Computed values

| Formula | Space group | System | Functional | Volume [Å³/atom] | lab value |
|---|---|---|---|---|---|
| PbGaAu4 | R3 | at 12 GPa | SevenNet-l3i5 (machine-learned potential) | 18.5 | - |
| lime (CaO) | - | at 3 GPa | r2SCAN | 13.6 | CaO (Fm-3m) at ambient pressure: volume = 13.95 Å³/atom (298 K, diffraction) |
| Al3Cd5 | Amm2 | - | PET-OMat-S (machine-learned potential) | 21.3 | - |
| SnTiMoSe6 | Cm | - | LDA | 21.2 | - |
| SnHfTe4 | I-4 | - | PBE | 40.9 | - |
| Hf3ZrSe8 | C2/m | -0.8% biaxial strain in the (100) plane | PBE+D3(BJ) | 23.9 | - |
| GeBr4 | P2_1/c | at 3 GPa | rev-vdW-DF2 | 28.0 | GeBr4 (P21/c) at ambient pressure: volume = 34.68 Å³/atom (93 K, diffraction) |
| Al2GaScN4 | Cm | at 7.5 GPa | PBE | 11.4 | - |